Calculated properties

r2SCAN gives GaIr₂O₆ (space group P321) a volume of 10.2 Å³/atom.
r2SCAN gives Sc₂HfCu₃ (space group Cmmm) a volume of 16.9 Å³/atom.
r2SCAN gives Ca₂YPaN₄ (space group P2/m) a volume of 15.2 Å³/atom.
r2SCAN gives Mg₃Rh₂In₂ (space group R3̄m) a volume of 18.4 Å³/atom.
r2SCAN predicts that La(CO3)(OH) (space group P212121) has a volume of 11.5 Å³/atom.
r2SCAN+rVV10 predicts that PtTeCl2 (space group P-1) has a volume of 24.5 Å³/atom.
r2SCAN gives Zn₄Si₂O₇(OH)₂·H₂O (space group Imm2) a volume of 11.5 Å³/atom. Measurements on it find a volume of 11.48 Å³/atom (diffraction).
r2SCAN+rVV10 gives Cs₂SrCeSe₄ (space group P2/m) a volume of 34.8 Å³/atom.
r2SCAN predicts that PtCu₃Au (space group C2/c) has a volume of 13.5 Å³/atom.
r2SCAN+rVV10 gives Ta2SeS3 (space group P-6m2) a volume of 20.3 Å³/atom.
r2SCAN gives La8ZnAl2 (space group Immm) a volume of 31.1 Å³/atom.
r2SCAN gives Mg2NiAs2 (space group P63/mmc) a volume of 17.1 Å³/atom.
r2SCAN predicts that Ba2In3Ga4Al (space group P-4m2) has a volume of 25.4 Å³/atom.
r2SCAN predicts that gallia (space group R3̄) has a volume of 10.1 Å³/atom. Experimentally, Ga2O3 (C2/m) has a volume of 10.44 Å³/atom (273 K, diffraction).
r2SCAN predicts that SrBi2O3(TeO3) (space group R3) has a volume of 17.5 Å³/atom.
r2SCAN predicts that CsCmMo2O8 (space group Pccm) has a volume of 16.8 Å³/atom.
r2SCAN predicts that Ti₆InC (space group R3̄) has a volume of 16.4 Å³/atom.
r2SCAN predicts that CoSi₆₄ (space group P4̄3m) has a volume of 19.9 Å³/atom.
r2SCAN+rVV10 gives CsBS₂ (space group R3̄c) a volume of 29.8 Å³/atom.
r2SCAN gives KHClF (space group Ima2) a volume of 19.4 Å³/atom.
r2SCAN gives RaRu₂As₂ (space group I4/mmm) a volume of 22.3 Å³/atom.
r2SCAN predicts that AgNbF₆ (space group R3̄) has a volume of 16.0 Å³/atom.
r2SCAN predicts that Zr2Si (space group Pnma) has a volume of 19.9 Å³/atom. When Zr2Si (I4/mcm) is measured, the volume is 19.39 Å³/atom (diffraction).
r2SCAN+rVV10 gives Sn3As4 (space group C2/m) a volume of 25.5 Å³/atom.
r2SCAN+U gives α-cobalt(II) pyrophosphate (space group P2₁/c) a volume of 11.1 Å³/atom. In the lab, Co2P2O7 (C2/m) shows a volume of 11.36 Å³/atom (298 K, diffraction).
r2SCAN+rVV10 gives In2SeS (space group R3m) a volume of 24.8 Å³/atom.
r2SCAN gives La6Pt5 (space group C2/m) a volume of 29.5 Å³/atom.
r2SCAN predicts that Ir2TaAl (space group I4/mmm) has a volume of 15.0 Å³/atom.
r2SCAN gives Au₇Al₂Sn₂ (space group P1̄) a volume of 19.5 Å³/atom.
r2SCAN predicts that Na₂HgF₆ (space group Pnnm) has a volume of 15.8 Å³/atom.
r2SCAN predicts that Ba2Ag2Au (space group Amm2) has a volume of 31.1 Å³/atom.
r2SCAN predicts that Ni₅AlB₂ (space group Immm) has a volume of 10.0 Å³/atom.